[LDA] CoCuGa3 intermetallic [P3m1, No. 156], in the CoCuAl3 lattice: near-Fermi-level density of states (DOS, window half-width ≈ 0.2 eV) = 0.288 states/eV per atom
[HSE06] ordered In0.25Ga0.75S [P3m1, No. 156]: computed band gap = 2.13 eV
[PBEsol] CoO [R3m], -3% biaxial strain in the (0001) plane (remark: doubtful): strain energy per atom = 12.67 meV atom⁻¹
[r²SCAN+D3(BJ)] MgCdZn2O4 [Amm2], +1.5% uniaxial strain along [010]: computed direct band gap = 1.140 eV
[PET-OMAD-S (machine-learned potential)] WGeSi [Pm, No. 6]: mean atomic volume = 14.1 Å³/atom
[LDA] orthorhombic NiSi [Pnma, No. 62], -1.2% [001] uniaxial strain: near-Fermi-level density of states (DOS, window half-width ≈ 0.2 eV) = 0.235 states/eV per atom, strain energy per atom = 0.763 meV atom⁻¹, uniaxial normal stress (compression negative) = -1.757 GPa
[r2SCAN] rubidium cadmium iodide (RbCdI3) [P6_3mc, No. 186]: D_calc = 4.493 g/cm^3, mean NN distance = 3.229 Å, unit-cell edge length a = 8.276 Å, lattice constant c = 7.210 Å, ⟨dNN⟩ (I site, 2-fold coordination) = 3.003 Å
[WC] 4H-SiC [P63mc]: computed direct band gap = 3.265 eV; vs measured: SiC (cubic, F-43m): smallest direct gap = 6.0 eV (300 K)
[PBEsol] kesterite MgCu2SnS4, +0.75% [001] uniaxial strain: mean atomic volume = 20.3 Å³/atom
[PBEsol] barium bismuth niobium oxide (Ba2BiNbO6) [Amm2, No. 38]: formation energy from the elements = -2.50 eV/atom
[r2SCAN] MoRe intermetallic [R-3m, No. 166] (remark: doubtful: it includes the strain energy of another functional's geometry): formation energy from the elements = 0.24 eV/atom
[PBE] ordered Sn0.5Ge0.5 [Pmma, No. 51], +1.5% [100]/[010] shear strain: strain energy per atom = 0.426 meV atom⁻¹, σ_shear = 0.297 GPa
[PBEsol] magnesium cadmium zinc selenide (Mg2CdZn2Se5) [R3m, No. 160]: D_calc = 4.552 g/cm^3, mean NN distance = 2.499 Å, unit-cell edge length a = 4.131 Å, lattice constant c = 50.84 Å, ⟨dNN⟩ (Se site, 4-fold coordination) = 2.535 Å
[PBEsol] HfTaSi3Ge [Cm, No. 8]: computed band gap = 0.00 eV
[PBE] hydrophilite (CaCl2), biaxial ε∥ = -1.2%, (010) plane (remark: doubtful: the cell may not be fully relaxed): cell parameter along the b axis = 6.604 Å, D_calc = 2.129 g/cm^3, mean NN distance = 2.749 Å, d_min(Cl–first shell) = 2.749 Å, longest center-to-vertex distance in the Cl coordination polyhedron = 2.773 Å, perpendicular strain ε⊥ along the (010) normal = 1.571 %; vs measured: CaCl2 (Pnnm): a = 6.261, b = 6.429, c = 4.167 Å (298 K, X-ray powder diffraction, on the paper's own axes); unstrained CaCl2 (hydrophilite, Pnnm): density = 2.2 g/cm³ (X-ray)
[PBEsol] Mg2PdZn intermetallic [P4/mmm, No. 123] (remark: without LO-TO splitting): highest optical phonon frequency at Γ = 297 1/cm
[PET-OMAD-S (machine-learned potential)] monoclinic BaBiO3 [C2/m], +2% biaxial strain in the (100) plane: mean atomic volume = 16.9 Å³/atom; vs measured: unstrained BaBiO3 (C2/m): volume = 16.42 Å³/atom (diffraction)
[PBE] ordered Zr0.5Hf0.5O2 [P-4m2, No. 115] (remark: doubtful: it includes the strain energy of another functional's geometry): formation energy from the elements = -3.41 eV/atom
[PBE] InBP2 [C2/m, No. 12]: D_calc = 4.531 g/cm^3, mean NN distance = 2.057 Å, unit-cell edge length a = 11.74 Å, cell parameter along the b axis = 3.255 Å, lattice constant c = 8.769 Å, lattice angle β of the conventional cell = 124.8 deg
[PBEsol] lead palladium sulfide (PbPdS2) [Imma, No. 74], under 4 GPa pressure: mean atomic volume = 19.7 Å³/atom
[PBEsol] lithium silver fluoride (Li4AgF5) [C2/m, No. 12], biaxial ε∥ = +1.5%, (001) plane: me* = 1.02 m0
[r2SCAN] YCl3 [P63/m], at 2 GPa: (V − V0)/V0 = -5.295 %
[PET-OMat-S (machine-learned potential)] ordered Ge0.2Si0.8C [R3m, No. 160]: formation energy from the elements = -0.12 eV/atom
[PET-OMAD-S (machine-learned potential)] B2 AlPd [Pm-3m, No. 221], +0.8% [110] uniaxial strain (remark: without LO-TO splitting): highest optical phonon frequency at Γ = 240 1/cm
[r2SCAN] calcium cobalt vanadium oxide (CaCoV3O10) [P-1, No. 2]: net spin moment = 0.00 μB per atom
[PBEsol] iron gallium telluride (FeGa2Te4) [P-42m, No. 111], biaxial ε∥ = +2%, (001) plane (remark: not the ground state): mean atomic volume = 29.7 Å³/atom
[PBE] ErV4GeSi [Pnnm, No. 58]: mean atomic volume = 16.4 Å³/atom
[vdW-DF] YPSe2Te2 [P-6m2, No. 187] (remark: doubtful: it includes the strain energy of another functional's geometry): formation energy from the elements = -0.45 eV/atom
[r2SCAN] TaTi2MoCN3 [P3m1, No. 156]: N(EF) = 0.333 states/eV per atom, DOS spin polarization near EF = -13.22 %, maximum site-projected spin moment = 0.561 Bohr magnetons
[LDA (VWN)] scandium gold germanide (ScAuGe) [P6_3mc, No. 186], biaxial ε∥ = +3%, (11-20) plane: computed band gap = 0.00 eV
[PBE] ordered Ge0.5Si2.5N4 [I-4, No. 82], biaxial ε∥ = -1.5%, (001) plane: me* = 0.89 m0
[PBE] calcium magnesium zinc oxide (Ca2MgZn3O6) [R3, No. 146], biaxial ε∥ = -2%, (0001) plane: mean atomic volume = 13.7 Å³/atom